Simulation summary

Crystal  Space group  Theory  Result  experimental value
LuPt<sub>2</sub>Si<sub>2</sub>  P4/nmm, No. 129  r2SCAN meta-GGA  V/N 16.8 A^3/atom  LuPt2Si2 (I4/mmm): volume 16.67 Å³/atom (diffraction)
Sr<sub>2</sub>Pd<sub>2</sub>Cd(112) slab  Immm, No. 71  r2SCAN meta-GGA  surface energy γ 0.67 J/m²  -
Y2CuP2I  R3m  r2SCAN+rVV10, with faces that a learned potential relaxed and DFT didn't  E<sub>form</sub> of a 5 nm particle from MLFF-relaxed slabs not re-relaxed in DFT -1.225 eV atom⁻¹  -
Li2CdSiS4  I-42m  r2SCAN+rVV10  formation enthalpy -1.13 eV atom⁻¹  -